DFT results

Formula & Space group & System & Method & Formation enthalpy [eV per atom] & experimental value \\
\hline
Cs$_3$As$_2$Br$_9$ & P-3m1, #164 & - & r2SCAN+rVV10 & -1.24 & - \\
Pd7In & Fm-3m & - & r2SCAN & -0.25 & - \\
intermetallic Fe$_3$Co$_4$ & I4/mmm, #139 & - & r2SCAN & -0.19 & - \\
orthorhombic KClO$_4$ & - & - & r2SCAN & -0.71 & formation enthalpy = -432.75 kJ/mol, or -0.74753 eV/atom (298 K) \\
beta-WB & - & no spin & r2SCAN & -0.36 & WB (α, tetragonal Bg α-MoB-type, I41/amd): formation enthalpy = -63 kJ/mol (298 K) \\
intermetallic YNiSn & Pnma, #62 & - & r2SCAN+rVV10 & -0.73 & - \\
Ag$_2$HgSnTeSe$_3$ & Cm, #8 & - & r2SCAN+rVV10 & -0.23 & - \\
sodium tin selenide (Na$_2$SnSe$_3$) & P2$_1$/c, #14 & - & HSE06+D3 & -0.91 & - \\
body-centered cubic Ag$_3$PO$_4$ & - & - & r2SCAN+rVV10 & -1.24 & formation enthalpy = -1005 kJ/mol (298 K) \\
C14 SrMg$_2$ & - & - & r2SCAN & -0.11 & formation enthalpy = -0.0738 eV per atom \\
Li2BaSnTe4 & I-42m & - & HSE06+D3 & -1.05 & - \\
copper molybdenum oxide (CuMo$_2$O$_7$) & P2/c, #13 & - & HSE06 & -1.64 & - \\
BaIn2Te4 & Cccm & - & r2SCAN & -0.98 & - \\
scandium gallium telluride (Sc$_2$GaTe) & R-3m, #166 & - & r2SCAN+rVV10 & -0.92 & - \\
ScHf15N8 & Imm2 & - & r2SCAN & -1.35 & - \\
intermetallic Sc$_3$Rh$_2$Ga$_9$ & Immm, #71 & - & r2SCAN & -0.67 & - \\
Li3SrP2 & C2/m & - & r2SCAN & -0.96 & - \\
yttrium zirconium nitride (Y$_3$Zr$_2$N$_4$) & P-3m1, #164 & - & r2SCAN & -1.73 & - \\
zirconium niobium silicide (ZrNbSi) & Pnma, #62 & - & r2SCAN & -0.81 & - \\
intermetallic MnAl$_2$ & P4/mmm, #123 & - & r2SCAN & -0.15 & - \\
YRuSi2 & P21/m & - & r2SCAN & -0.90 & - \\
RbBaAg2Te4 & Cmcm & no spin & r2SCAN & -0.86 & - \\
CdZnSeS & R3m & - & HSE06+D3 & -0.79 & - \\
Sm2(CN2)3 & R-3c & - & r2SCAN+rVV10 & -0.89 & - \\
intermetallic La$_3$Pd$_4$ & R-3, #148 & - & r2SCAN+rVV10 & -0.84 & - \\
CaCd2P2 & P-3m1 & - & r2SCAN & -0.72 & - \\
yttrium copper scandium telluride (YCu$_2$ScTe$_4$) & P2/m, #10 & - & r2SCAN+rVV10 & -0.97 & - \\
CrAsO$_4$ & I4$_1$md, #109 & - & r2SCAN+U & -1.81 & CrAsO4 (phase not stated): formation enthalpy = -1062.1 kJ/mol (298.15 K) \\
barium hafnium selenide (BaHf$_4$Se$_8$) & R-3m, #166 & - & r2SCAN+rVV10 & -1.65 & - \\
Ca3N2 & Ia-3 & - & r2SCAN+rVV10 & -1.00 & formation enthalpy = -431 kJ/mol (298 K, Barin thermochemical tables) \\
Hf9Mo4Fe & P63/mmc & - & r2SCAN & -0.09 & - \\
Mn2Pd5Au5 & C2/m & - & r2SCAN+rVV10 & -0.29 & - \\